DFT results

Task: estimate the HISS result for SmMn2Ge2 in I4/mmm.
Answer: net magnetic moment μ 2.60 μB/atom
In the lab, it shows a saturation moment per atom of 0.82 μB (ThCr2Si2-type body-centred tetragonal, single crystal, SQUID magnetometry).